Crystal; Space group; System; Functional; Remark; Result; expt.
CdZnS2; I-4m2, tetragonal; Te substituting for S (next to 2 Cd and 2 Zn), 1/16 substitution; r2SCAN+D4+SOC; -; "calculated maximum bandgap in the neighbourhood of the Fermi energy 1.466 eV; calculated HOMO-LUMO energy gap ΔEHL 1.466 eV"; -
zinc blende GaSb; F-43m, cubic; Ag substituting for Ga, 3.7% Ag doping; r2SCAN+D3(BJ); doubtful: the moment doesn't fit the electron count, so bands are partly filled on this k-mesh; "calculated maximum bandgap in the neighbourhood of the Fermi energy 0.272 eV; calculated HOMO-LUMO energy gap ΔEHL 0.000 eV"; undoped GaSb (sphalerite, F-43m): band gap = 0.7 eV
WMoS2Se2; Pmn21, orthorhombic; -; mBEEF; -; "calculated maximum bandgap in the neighbourhood of the Fermi energy 1.106 eV; calculated HOMO-LUMO energy gap ΔEHL 1.106 eV"; WMoS2Se2 (alloy, P63/mmc): optical gap = 1.74 eV (nanostructure, UV-Vis absorbance)
WMoTe4; -; Cr substituting for W in a sheet, 1/6 substitution; HSE06; -; "calculated maximum bandgap in the neighbourhood of the Fermi energy 1.289 eV; calculated HOMO-LUMO energy gap ΔEHL 1.289 eV"; -
Ag2CO3; P21/m, monoclinic; -; HISS; -; "calculated maximum bandgap in the neighbourhood of the Fermi energy 2.891 eV; calculated HOMO-LUMO energy gap ΔEHL 2.891 eV"; band gap = 2.5 eV (monoclinic)
Na2Nb2Se3S; P3m1; neutral S vacancy, 32-atom cell; HSE06; -; "calculated maximum bandgap in the neighbourhood of the Fermi energy 0.793 eV; calculated HOMO-LUMO energy gap ΔEHL 0.793 eV"; -
CrS2; R3m, rhombohedral; P substituting for S (site 1 of 2), 1/32 substitution; HSE06+D3(BJ); -; "calculated maximum bandgap in the neighbourhood of the Fermi energy 0.696 eV; calculated HOMO-LUMO energy gap ΔEHL 0.000 eV"; -
CdI2; P-3m1; Se substituting for I (site 2 of 5), 1 in 30; HISS; -; "calculated maximum bandgap in the neighbourhood of the Fermi energy 1.835 eV; calculated HOMO-LUMO energy gap ΔEHL 1.466 eV; net spin magnetic moment per cell 1 Bohr magnetons; largest single-site spin moment (m_max) 0.625 Bohr magnetons"; undoped CdI2 (phase not stated): band gap = 3.48 eV
alpha-Bi2Se3; -; Sc substituting for Bi, 7.14% Sc doping; HSE06; -; "calculated maximum bandgap in the neighbourhood of the Fermi energy 1.193 eV; calculated HOMO-LUMO energy gap ΔEHL 1.193 eV"; undoped Bi2Se3 (tetradymite type, R-3m): band gap = 0.28 eV
Be2Hg2STe3; Pmm2, orthorhombic; -; HSE06; -; "calculated maximum bandgap in the neighbourhood of the Fermi energy 0.927 eV; calculated HOMO-LUMO energy gap ΔEHL 0.927 eV"; -
B4PAsSb2; I-42m; neutral Sb-on-P antisite, 40-atom cell; r2SCAN+D3(BJ); -; "calculated maximum bandgap in the neighbourhood of the Fermi energy 0.887 eV; calculated HOMO-LUMO energy gap ΔEHL 0.887 eV"; -
kesterite Cu2ZnSnSe4; I-4, tetragonal; Ru substituting for Sn, 1/4 substitution; B1WC; -; "calculated maximum bandgap in the neighbourhood of the Fermi energy 1.052 eV; calculated HOMO-LUMO energy gap ΔEHL 1.052 eV"; undoped Cu2ZnSnSe4 (I-4): band gap = 1.0 eV (direct)
alpha-La2W2O9; -; -; TASK; -; "calculated maximum bandgap in the neighbourhood of the Fermi energy 4.079 eV; calculated HOMO-LUMO energy gap ΔEHL 4.079 eV"; -
GaAl3As3Sb; P3m1; -; HSE06; -; "calculated maximum bandgap in the neighbourhood of the Fermi energy 0.930 eV; calculated HOMO-LUMO energy gap ΔEHL 0.930 eV"; -
Ba2BiNbO6; R-3, rhombohedral; -; HSE06; -; "calculated maximum bandgap in the neighbourhood of the Fermi energy 3.191 eV; calculated HOMO-LUMO energy gap ΔEHL 3.191 eV"; Ba2BiNbO6 (double perovskite, R-3): band gap = 2.8 eV (film, 300 K, UV-vis-NIR absorption)
zinc blende GaP; -; Bi substituting for P, 6.25% Bi doping; PBEsol; -; "calculated maximum bandgap in the neighbourhood of the Fermi energy 1.059 eV; calculated HOMO-LUMO energy gap ΔEHL 1.059 eV"; undoped GaP (F-43m): band gap = 2.26 eV (approximate)
zinc blende CdTe; F-43m, cubic; -; LDA; -; "calculated maximum bandgap in the neighbourhood of the Fermi energy 0.405 eV; calculated HOMO-LUMO energy gap ΔEHL 0.405 eV"; band gap = 1.45 eV (298 K)
FeGe11N12O6; P1, triclinic; -; PBE0; -; "calculated maximum bandgap in the neighbourhood of the Fermi energy 2.073 eV; calculated HOMO-LUMO energy gap ΔEHL 2.007 eV; largest single-site spin moment (m_max) 3.699 Bohr magnetons"; -
HfWO5; Cc, monoclinic; Nb substituting for W, 1/4 substitution; GW (G0W0@r2SCAN); -; "calculated maximum bandgap in the neighbourhood of the Fermi energy 2.481 eV; calculated HOMO-LUMO energy gap ΔEHL 1.531 eV"; -
half-Heusler ZrNiGe; -; P substituting for Ge, 1/8 substitution; r2SCAN-L; -; "calculated maximum bandgap in the neighbourhood of the Fermi energy 0.769 eV; calculated HOMO-LUMO energy gap ΔEHL 0.000 eV"; -
InGa6Sb7; P1, triclinic; neutral vacancy on the Ga sublattice (site 4 of 6), 28-site supercell; HSE06; -; "calculated maximum bandgap in the neighbourhood of the Fermi energy 0.467 eV; calculated HOMO-LUMO energy gap ΔEHL 0.000 eV"; -
In4NAs3; P21, monoclinic; Pb substituting for In (site 2 of 4), 1/16 substitution; HSE06; -; "calculated maximum bandgap in the neighbourhood of the Fermi energy 0.227 eV; calculated HOMO-LUMO energy gap ΔEHL 0.000 eV"; -
Sc2CrH6; Fm-3m, cubic; Mn substituting for Cr, 1/4 substitution; AM05; doubtful; calculated maximum bandgap in the neighbourhood of the Fermi energy 0.559 eV; -
Zr3GeO8; Fmm2; -; TM; -; "calculated maximum bandgap in the neighbourhood of the Fermi energy 4.149 eV; calculated HOMO-LUMO energy gap ΔEHL 4.149 eV"; -